DFT results

crystal, space group, system, method, remark, result, measured
AlB₇As₈, Imm2, -, PET-OMat-S+D3(BJ) (machine-learned potential), -, formation energy per atom 0.6 eV atom⁻¹, -
CaHgOS, P6₃mc, -, r2SCAN, -, formation energy per atom -1.6 eV atom⁻¹, -
Zr9Co2P4, P4/mbm, -, PBE, -, magnetization M 0.0 μB/atom, -
Hf₃InN₄, Pm3̄m, -, PET-OMAD-S (machine-learned potential), -, lowest zone-centre optic mode frequency (negative when imaginary) 137.6 cm^-1, -
ZnAl₂O₄ spinel, -, biaxially strained by -3% in the (001) plane, PBE, -, volume 9 Å³ per atom, unstrained ZnAl2O4 (Fd-3m): volume = 9.46 Å³/atom (diffraction)
Hf₃VCN₃, Amm2, -, SCAN, -, magnetization M 0.2 μB/atom, -
ordered Sn₁.₅Si₁.₅N₄, Pm, -, LDA, doubtful: it includes the strain energy of another functional's geometry, formation energy per atom -0.6 eV atom⁻¹, -
InAlO3, P63/mmc, -, GW (G0W0@PBE), -, "calculated direct gap Eg,dir 4.460 eV", -
W2Ga2BC, Amm2, -, PET-MAD-S 1.6 (machine-learned potential), without LO-TO splitting, highest phonon wavenumber at q = 0 (without LO–TO splitting) 655 cm^-1, -
cubic PbHfO₃, -, starting symmetry: Pmmm, LDA, -, formation energy per atom -2.9 eV atom⁻¹, -
anti-CdI2-type Ti₂O, -, external pressure of 6 GPa, PBEsol, -, density of states within about 0.2 eV of the Fermi energy 0.348 states/eV per atom; ⟨vF⟩ 3.774 10⁵ m/s; direction-averaged Drude plasma frequency 3.689 eV; in-plane Drude plasma frequency 3.015 eV; Drude ħω_p (c-axis component) 4.760 eV; directionally averaged resistivity–mean free path product 16.10 10⁻¹⁶ Ω m², -
Al2AsSb, R3m, -, TPSS, -, hole effective mass mh* harmonically averaged over directions 0.248 m_e, -